hafnium trisulfide (#11), +0.5% uniaxial strain parallel to [010] by SCAN0 → calculated smallest direct gap 2.932 eV [observed: HfS3 (monoclinic ZrSe3-type, P21/m): smallest direct gap 2.3 eV (nanostructure, UV-vis-NIR absorption)]
PtRaCl6 (#166) by HSE06 hybrid DFT → calculated smallest direct gap 3.037 eV, hole mass (harmonic mean over directions) 1.746 m_e
InCuSi2O6 (#146) by M06-SX → calculated smallest direct gap 3.193 eV
Mg4HgS3Se2 (#44) by DFT (PBEsol) → calculated smallest direct gap 1.767 eV
C5H8O3S2 (#14), under 2 GPa pressure by DD-r2SCANH → calculated smallest direct gap 5.644 eV
MgCuGaTe3 (Cm) by DFT (PBEsol) → calculated smallest direct gap 0.358 eV
Pt4TiSSe9 (P3m1) by r2SCANh → calculated smallest direct gap 0.285 eV
MgPb3Hg2Te6 (C2) by r2SCAN0 → calculated smallest direct gap 2.319 eV
BeCu2GeS4 (I-4), -0.5% biaxial strain in the (001) plane by GW (G0W0@r2SCAN) → calculated smallest direct gap 2.146 eV, median energy of the optical transitions 6.336 eV
CaIn2Se4 (P-42m) by B3LYP → calculated smallest direct gap 2.289 eV
C6Cl2N2S4 (#14), under 6 GPa pressure by optB88-vdW → calculated smallest direct gap 0.649 eV
W3MoSe7Te (#156) by GFN1-xTB (tight binding) → calculated smallest direct gap 1.365 eV
GaBN2 (#187), under 2 GPa pressure by TASK → calculated smallest direct gap 2.814 eV
C4H8N2O2Se (#2), (010) in-plane biaxial strain of -1% by DD-r2SCANH → calculated smallest direct gap 5.029 eV
NbLiS2 (#187) by r2SCANh+SOC → calculated smallest direct gap 1.705 eV
ordered CdS0.2Se0.8 (#87) by HSE06 hybrid DFT (remark: doubtful) → calculated smallest direct gap 0.940 eV
TaRb3S4 (#217) by AM05 → calculated smallest direct gap 2.584 eV
Ta2Sn2O7 (#12) by HSE06 hybrid DFT → calculated smallest direct gap 2.848 eV
oxygen (#58) by evGW0@r2SCAN → calculated smallest direct gap 8.333 eV
Mg2BeSe2Te (#156) by PBEsol+SOC → calculated smallest direct gap 1.968 eV
HfIn2MgO6 (#148), -1% uniaxial strain parallel to [1-100] by HSE06 hybrid DFT → calculated smallest direct gap 4.329 eV, hole mass (harmonic mean over directions) 1.578 m_e, energy relative to the unstrained cell 0.918 meV/atom, uniaxial stress, positive in tension -2.177 GPa
ZnK2Se2 (#72) by r2SCAN meta-GGA → calculated smallest direct gap 2.793 eV [observed: band gap 3.4 eV (powder, diffuse reflectance)]
Sc4Ba3O9 (#148), -3% (0001) biaxial strain, out-of-plane dimension fixed by r2SCAN meta-GGA → calculated smallest direct gap 4.213 eV
GaIn2AlP3Sb (#6), (001) in-plane biaxial strain of -0.8% by HSE06 hybrid DFT → calculated smallest direct gap 1.099 eV, energy relative to the unstrained cell 1.543 meV/atom, mean in-plane stress, positive in tension -1.245 GPa
VNa3SSe3 (#160) by HSE12s → calculated smallest direct gap 2.932 eV, shear modulus (Hill average) 3.44 GPa, Young's modulus (Hill average) 9.12 GPa, elastic constant C11 12.38 GPa, elastic constant C12 4.88 GPa, elastic constant C13 7.90 GPa
In4SSeTe4 (#8), keeping the Sb4SSeTe4 lattice by HSEsol (remark: doubtful: the gap is so narrow that the bands may be crossed or inverted) → calculated smallest direct gap 0.201 eV
FeAcLiH6 (#156), -0.5% uniaxial strain parallel to [0001] by B3LYP → calculated smallest direct gap 3.127 eV
CdZn2S3 (#36) by HSE06@PBE → calculated smallest direct gap 2.831 eV
magnesium orthosilicate (#164), -2.25% [1-100] uniaxial strain, lateral dimensions fixed by HSE06 hybrid DFT → calculated smallest direct gap 6.785 eV, median energy of the optical transitions 14.52 eV [observed: unstrained Mg2SiO4 (forsterite, Pnma): band gap 8.8 eV]
NbLi3O8 (#121) by HSE06 hybrid DFT → calculated smallest direct gap 4.639 eV, shear modulus (Hill average) 30.20 GPa, Young's modulus (Hill average) 76.35 GPa, elastic constant C11 154.4 GPa, elastic constant C12 38.05 GPa, elastic constant C13 20.01 GPa
C6H2Br4 (#14) by M05-2X → calculated smallest direct gap 7.100 eV
Sn2GeSeTe2 (P3m1) by HSE06 hybrid DFT → calculated smallest direct gap 0.591 eV